Computed values

DFT-r2SCAN gives Cd31CoO16Te16 (C2) a cell volume per atom of 23.6 Å^3/atom. DFT-r2SCAN predicts that Ca5Ni9P7 (P-6) has a cell volume per atom of 15.4 Å^3/atom. DFT-r2SCAN predicts that CaSc5Pd6 (Cmmm) has a cell volume per atom of 18.4 Å^3/atom. DFT-r2SCAN gives FeCr8Mo7F48 (R-3) a cell volume per atom of 12.7 Å^3/atom. r2SCAN+rVV10 gives SbXe8I7F56 (I4) a cell volume per atom of 16.6 Å^3/atom. DFT-r2SCAN gives Al8Hf24N15 (P3m1) (no spin) a cell volume per atom of 14.6 Å^3/atom. DFT-r2SCAN gives manganese aluminum germanide (MnAlGe) (Imm2) a cell volume per atom of 14.2 Å^3/atom. In the lab, MnAlGe (P4/nmm) shows a volume of 15.15 Å³/atom (diffraction). HSEsol predicts that MgZn2O3 (Cmc2_1) has a cell volume per atom of 11.6 Å^3/atom. DFT-r2SCAN gives MgPdZn2 (Fm-3m) a cell volume per atom of 14.9 Å^3/atom. DFT-r2SCAN gives RhSbSe (P2_13) a cell volume per atom of 20.1 Å^3/atom. HSE06+D3 predicts that PbBi2Te4 (R-3m) has a cell volume per atom of 32.5 Å^3/atom. DFT-r2SCAN predicts that Pd12Cu6Ga (R-3) has a cell volume per atom of 13.9 Å^3/atom. r2SCAN+rVV10 predicts that Ruddlesden-Popper Sr2HfO4 (no spin) has a cell volume per atom of 15.1 Å^3/atom. DFT-r2SCAN predicts that Hf2CuGe2 (C2/m) has a cell volume per atom of 16.6 Å^3/atom. DFT-r2SCAN gives CdAlON (Pca2_1) a cell volume per atom of 12.7 Å^3/atom. DFT-r2SCAN predicts that ZnGa3 (Pm-3m) has a cell volume per atom of 16.9 Å^3/atom. DFT-r2SCAN predicts that MgAu2In2 (Pmmn) has a cell volume per atom of 21.2 Å^3/atom. DFT-r2SCAN gives Fe2TiAl (Fm-3m) a cell volume per atom of 12.4 Å^3/atom. r2SCAN+rVV10 predicts that MgHg2CdS4 (I-42m) has a cell volume per atom of 24.6 Å^3/atom. DFT-r2SCAN predicts that Hf3Co (Cmcm) has a cell volume per atom of 19.2 Å^3/atom. DFT-r2SCAN gives AgCuZnSiTeS3 (P1) a cell volume per atom of 21.3 Å^3/atom. r2SCAN+rVV10 gives Ag2ZnSiTeS3 (P1) a cell volume per atom of 22.3 Å^3/atom. DFT-r2SCAN gives Ba3Ir2O7 (I4/mmm) a cell volume per atom of 14.4 Å^3/atom. DFT-r2SCAN gives TiGa2 (I41/amd) a cell volume per atom of 15.4 Å^3/atom.